monoclinic ordered Sn1.5Ge0.5SiN4 (space group Pm), +1% isotropic strain within the (001) plane
functional: PET-MAD-S 1.6 (machine-learned potential)
mean atomic volume: 13.9 Å³/atom

zincite (ZnO), -0.75% uniaxial strain parallel to [11-20]
functional: DFT (PBEsol)
mean transverse normal strain: 0.276 %

trigonal V2SSe2 (space group P-3m1)
functional: DFT-LDA
electronic density of states near the Fermi level (within about 0.2 eV): 0.804 states/eV per atom
spin polarization ratio near the Fermi energy: 62.79 %
maximum site-projected spin moment: 1.757 μ_B

orthorhombic InCuF4 (space group Cmmm), under +5.4% shear between [010] and [100]
functional: PBE+U
maximum site-projected spin moment: 0.131 μ_B

Rb2MnTe2 (space group Ibam)
functional: DFT (PBE)
crystallographic density Dx: 3.895 g/cm3
average nearest-neighbour interatomic distance: 3.159 Å
length of lattice vector a: 7.734 Å
b lattice parameter: 14.83 Å
unit-cell edge length c: 7.154 Å
avg. NN distance at the Te site (2 neighbors): 2.770 Å
observed: a = 7.667, b = 14.571, c = 6.996 Å (diffraction, on the paper's own axes)

B2 NiBe
functional: DFT (PBE)
remark: without LO-TO splitting
ω_max(Γ): 480 cm-1

rock-salt LiCl
functional: r2SCAN meta-GGA
remark: doubtful
average nearest-neighbour interatomic distance: 2.541 Å
length of lattice vector a: 5.081 Å
avg. NN distance at the Li site (6 neighbors): 2.541 Å
observed: a = 5.15 Å (rock salt)

tetragonal Hg2CuMn (space group P4/mmm)
functional: DFT (PBE)
electronic density of states near the Fermi level (within about 0.2 eV): 0.600 states/eV per atom
spin polarization ratio near the Fermi energy: -50.02 %
maximum site-projected spin moment: 3.817 μ_B